Computed values

formula, space group, case, method, remark, result, lab value
rhombohedral BiInO3, R3c, -, r2SCAN meta-GGA, -, formation enthalpy -1.5 eV/atom, -
InAl3P4, P-43m, -, r2SCAN meta-GGA, -, "frequency of the strongest IR mode 426 cm⁻¹; IIR of the strongest band 3276 km/mol; total infrared intensity 3876 km/mol; ωLO,max 474 cm⁻¹", -
monoclinic As2BaO8Sn, C2/m, -, r2SCAN meta-GGA, -, E_hull 0.0 meV per atom; atomization energy per atom 4.73 eV/atom; density 4.86 g/cm³; ΔHf (incl. SOC) -1.917 eV/atom, -
tetragonal ordered Sn0.25Ge0.5Si0.25, I-42d, p-type conduction, r2SCAN + spin-orbit coupling, "The undoped crystal's own electrons and holes change the coefficient by 10 μV/K or more up to 10¹⁸ per cm³ at 600 K and up to 10¹⁹ at 900 K, and the second set's often at heavier doping and lower temperature too. Those values, of which some even have their sign reversed, hang on the gap, and on giving electrons and holes the same relaxation time. r2SCAN usually makes a gap too narrow. HSE06 gives these bands a gap of 0.92 eV", (S²σ/τ)_max at room temperature 7.3 ×10¹⁰ W/(m K² s); (S²σ/τ)_max at T = 600 K 27 ×10¹⁰ W/(m K² s); (S²σ/τ)_max at T = 900 K 55 ×10¹⁰ W/(m K² s), -
rhombohedral AgBi2O6Rh, R3, conduction electrons, r2SCAN + spin-orbit coupling, "The undoped crystal's own electrons and holes change the coefficient by 10 μV/K or more up to 10¹⁹ per cm³ at 300 K, up to 10²⁰ at 600 K and up to 10²⁰ at 900 K, and the second set's often at heavier doping and lower temperature too. Those values hang on the gap, and on giving electrons and holes the same relaxation time. r2SCAN usually makes a gap too narrow. HSE06 gives these bands a gap of 0.86 eV", S at carrier concentration 1e+18 cm⁻³ and T = 600 K -117 uV/K; S at carrier concentration 1e+19 cm⁻³ and T = 600 K -143 uV/K; S at carrier concentration 1e+20 cm⁻³ and T = 600 K -232 uV/K; S at carrier concentration 1e+21 cm⁻³ and T = 600 K -110 uV/K, -
orthorhombic BeGeN2, Pna21, conduction electrons, HSE06 + spin-orbit coupling, -, "max. power factor/τ (Seebeck magnitude ≥ 100 μV/K, T = 600 K) 6.7 ×10¹⁰ W/(m K² s); max. power factor/τ (Seebeck magnitude ≥ 100 μV/K, T = 900 K) 13 ×10¹⁰ W/(m K² s)", -
CdC2H3PO3·H2O, Pmn21, -, r2SCAN+rVV10, -, cell volume per atom 10 A^3/atom, "volume = 11.08 Å³/atom (100 K, diffraction)"
tetragonal FSSm, P4/nmm, p-type conduction, r2SCAN + spin-orbit coupling, -, "max. power factor/τ (Seebeck magnitude ≥ 100 μV/K, T = 300 K) 7.5 ×10¹⁰ W/(m K² s)", -
trigonal As4Ca3Cu2Mg2, P-3m1, -, r2SCAN + spin-orbit coupling, "The undoped crystal's own electrons and holes change the coefficient by 10 μV/K or more up to 10¹⁸ per cm³ at 600 K and up to 10¹⁹ at 900 K, and the second set's often at heavier doping and lower temperature too. Those values hang on the gap, and on giving electrons and holes the same relaxation time. r2SCAN usually makes a gap too narrow. HSE06 gives these bands a gap of 0.87 eV", undoped Seebeck coefficient at room temperature in the density-of-states scattering model 773 uV/K; undoped Seebeck coefficient at 600 K in the density-of-states scattering model 426 uV/K; undoped Seebeck coefficient at 900 K in the density-of-states scattering model 319 uV/K, -
AgScP2S6, P-31c, -, r2SCAN+rVV10, without LO-TO splitting, ω_max(Γ) 567 cm⁻¹, -
Cu2CoCrO4, P-3m1, -, r2SCAN+U, -, net magnetic moment μ 0.0 μB/atom, -
CaPtIn2, Cmcm, -, r2SCAN meta-GGA, -, bulk resistivity at room temperature 15 μΩ cm, resistivity = 20 μΩ cm (295 K)